Simulation summary

ScGaAl$_3$N$_5$ in Imm2; DFT-PBEsol; calculated minimum direct band gap 2.538 eV
Mg2GeO4 in Fd-3m; sX-LDA; calculated minimum direct band gap 4.979 eV [experimental value: Mg2GeO4 (spinel, Fd-3m): optical gap 5.1 eV (film, spectroscopic ellipsometry)]
NiAs-type MgTe in P63/mmc, -1.5% biaxial strain in the (11-20) plane; HISS+SOC; calculated minimum direct band gap 2.956 eV [experimental value: unstrained MgTe (F-43m): band gap 3.6 eV]
La$_2$Sc$_3$In$_2$N$_7$ in R3m; hybrid DFT (HSE06); calculated minimum direct band gap 1.789 eV
antimony phosphate in Cmcm; OFR2; calculated minimum direct band gap 3.838 eV
BaV$_2$PdO$_8$ in P-3; DD-RSH-CAM; calculated minimum direct band gap 4.588 eV
CsNaNb$_2$O$_6$ in Pm; TPSSh; calculated minimum direct band gap 3.609 eV
antimony trifluoride in Ama2; DD-RSH-CAM; calculated minimum direct band gap 8.048 eV
Cd$_3$Hg$_2$S$_3$Se$_2$ in R3m; DFT-PBEsol (remark: doubtful: the gap is so narrow that the bands may be crossed or inverted); calculated minimum direct band gap 0.024 eV
Cu$_2$GaAlO$_4$ in P-3m1, pressurized to 4 GPa; hybrid DFT (HSE06); calculated minimum direct band gap 3.889 eV
Ge2SnS2Se in P3m1; HSEsol; calculated minimum direct band gap 0.442 eV
Rb$_2$CdF$_2$Cl$_2$ in I4/mmm; hybrid DFT (HSE06); calculated minimum direct band gap 5.554 eV
ZnN$_6$ in P2$_1$/c, +1.5% (100) biaxial strain, out-of-plane dimension fixed; HSE12s; calculated minimum direct band gap 5.481 eV
MgSc2O4 in R3m, on the lattice of MgGa2O4; DD-RSH-CAM; calculated minimum direct band gap 7.935 eV
SrCd2P2 in P-3m1, on the lattice of CaCd2P2; GLLB-SC; calculated minimum direct band gap 1.755 eV [experimental value: SrCd2P2 (P-3m1): band gap 1.29 eV (a direct gap, at 298 K, by photoluminescence, on a powder)]
LaY$_2$LuO$_6$ in P3m1, -0.5% (0001) biaxial strain; hybrid DFT (HSE06); calculated minimum direct band gap 5.838 eV; energy difference ΔE with respect to the unstrained lattice 0.618 meV per atom; average in-plane normal stress (+ tensile, − compressive) -1.420 GPa
ZrSn$_2$S$_3$Se$_3$ in P3m1, -0.5% (0001) biaxial strain; DD-r²SCANH; calculated minimum direct band gap 1.832 eV
Sr$_4$OSe$_3$ in R-3m; optB86b-vdW; calculated minimum direct band gap 2.524 eV
brownmillerite Sr$_2$In$_2$O$_5$, uniaxial [001] strain of +2%; hybrid DFT (HSE06); calculated minimum direct band gap 2.351 eV
Ga3P2As in P3m1, -1.5% biaxial strain in the (0001) plane; PBE0@PBE; calculated minimum direct band gap 2.936 eV
SiN2 in Pa-3, +0.5% uniaxial strain along [110]; DD-RSH-CAM; calculated minimum direct band gap 8.239 eV
K$_3$Ta$_2$NbO$_9$ in Cmmm; r²SCANh; calculated minimum direct band gap 3.381 eV
Na$_2$CsNbO$_4$ in I-42m, -1% (001) biaxial strain; HISS; calculated minimum direct band gap 6.284 eV; energy difference ΔE with respect to the unstrained lattice 1.027 meV per atom; average in-plane normal stress (+ tensile, − compressive) -0.923 GPa
tetragonal platinum(II) sulfide, uniaxial [100] strain of +1%; rVV10; calculated minimum direct band gap 0.206 eV [experimental value: unstrained PtS (P42/mmc): optical gap 0.8 eV (300 K, direct)]